Simulation summary

GaAlPSb (Pmm2) by PBE → lowest zone-centre optic mode frequency (negative when imaginary) 76.02 1/cm
Au2PbSnS5 (P3m1) by LDA → volume 20.0 Å3/atom
Ba2HfN4Zr (No. 99) by PBE (remark: doubtful) → electron effective mass m* 0.27 m_0
Mn2SeTe (Cm), -2% biaxial strain in the (010) plane by PBEsol → distance from tellurium to the furthest atom in its first coordination sphere 2.668 angstrom, out-of-plane strain normal to (010) 1.941 %
Ba2HfO6Pb (No. 123) by r2SCAN → volume 15.1 Å3/atom
ordered Ga0.5Al1.5O3 (No. 148) by GW (G0W0@PBE) → theoretical electronic band gap 7.30 eV; vs experiment: Ga0.5Al1.5O3 (alloy, R-3c): band gap = 7.88 eV (film, XPS energy-loss onset)
Co2O7Ru2 (No. 227) by r2SCAN → net magnetization 1.03 μ_B/atom
rutile-type ZrO2 (P42/mnm) by PBE (remark: doubtful: it includes the strain energy of another functional's geometry) → relative energy E_rel (reference: P21/c structure) 49.06 meV/atom
Al3B5As8 (Pm) by PBEsol (remark: doubtful: it includes the strain energy of another functional's geometry) → formation enthalpy 0.13 eV per atom
ordered VS1.5Se0.5 (No. 187), P-6m2 order with 20% unlike pairs by LDA → D(E) averaged from about 0.4 eV below to about 0.4 eV above EF 0.692 states/eV per atom, spin polarization around the Fermi energy -6.02 %, largest single-site spin moment (m_max) 0.512 μB
delafossite CuScO2 (R-3m) by SevenNet-l3i5 (machine-learned potential) → volume 13.0 Å3/atom; vs experiment: volume = 12.75 Å³/atom (diffraction)
As3Ga8P3Sb2 (No. 6), +3.6% shear strain between [001] and [010] by PBEsol (remark: doubtful: the gap is so narrow that the bands may be crossed or inverted) → theoretical electronic band gap 0.06 eV
cobalt (Co) (No. 225) by PBE → elastic tensor component C12 174.8 GPa, elastic tensor component C44 146.1 GPa, largest single-site spin moment (m_max) 1.643 μB, Poisson's ratio (Voigt–Reuss–Hill average) 0.295, polycrystalline longitudinal elastic wave velocity vl 6.227 km/s, polycrystalline transverse sound velocity 3.356 km/s; vs experiment: C12 = 160 GPa (298 K), C44 = 92 GPa (298 K), Poisson's ratio = 0.337 (β (fcc), 298 K); Co (P63/mmc): longitudinal speed of sound = 5.88 km/s (293 K), transverse speed of sound = 3.049 km/s (298 K); Co (cubic close-packed (fcc), nanocrystalline, Fm-3m): ordered moment = 1.8 μB (film, 21.6 nm, for Co, 300 K, SQUID magnetometry)
Co4LaP4Y (No. 12), no spin by LDA (VWN) → D(E) averaged from about 0.2 eV below to about 0.2 eV above EF 1.218 states/eV per atom
Ge7Ni7PtSi (No. 8), +1.6% biaxial strain in the (001) plane by PBEsol → volume 13.5 Å3/atom
hexagonal-diamond germanium, -1% biaxial strain in the (0001) plane by PBE+rVV10L → lowest zone-centre optic mode frequency (negative when imaginary) 47.71 1/cm
BST50 (BaSrTi2O6) (No. 44), -1.2% uniaxial strain along [100] by PBE → theoretical electronic band gap 1.98 eV; vs experiment: Ba0.5Sr0.5TiO3 (alloy, Pm-3m): optical gap = 3.96 eV (film)
Ga2InLuO6 (No. 164) by SevenNet-0+D3(BJ) (machine-learned potential) → lowest zone-centre optic mode frequency (negative when imaginary) 74.82 1/cm
CMg2Na4S2 (No. 123) by PET-OMat-S (machine-learned potential) (remark: without LO-TO splitting) → highest Γ-point phonon frequency 370 1/cm
Fe3NiP4 (No. 6) by PBEsol → theoretical electronic band gap 0.00 eV
InTe2 (No. 164), -2% biaxial strain in the (001) plane by PW91 → volume 30.9 Å3/atom
CsInHf2O6 (P4/mmm), at 9 GPa by HSE06@PBE → theoretical electronic band gap 1.50 eV
CN2Nb2Ti (No. 107), -0.8% uniaxial strain along [001] by PBE → average lateral strain 0.130 %
N4Nb2TaTi (No. 123) by PET-OMat-S (machine-learned potential) → incompressibility 292 GPa
NiClI, sheet by PBE+U → largest single-site spin moment (m_max) 1.613 μB
I4NbS2Se2Ta, free-standing 2D crystal, +3% uniaxial strain in its plane, at right angles to a shortest lattice vector, other dimensions held by PBEsol → VBM depth below vacuum 5.11 eV
AsTe (No. 216) by r2SCAN → formation enthalpy 0.51 eV per atom
Br3Cs2I3Te (No. 160) by HSE06@PBE → theoretical electronic band gap 2.16 eV
titanium dioxide (TiO2) (No. 136), on the lattice of GeO2 by GW (G0W0@PBE) → theoretical electronic band gap 3.49 eV; vs experiment: unstrained TiO2 (rutile, P42/mnm): band gap = 3.03 eV (bulk)
K2NiF4-type dicalcium silicate, -1% biaxial strain in the (110) plane by vdW-DF-cx → electron effective mass m* 0.61 m_0
GeMoSi (No. 99) by MACE-MPA-0 (machine-learned potential) (remark: without LO-TO splitting) → highest Γ-point phonon frequency 385 1/cm
HfZrO4 (P-4m2), +1.6% biaxial strain in the (001) plane by LDA → volume 11.0 Å3/atom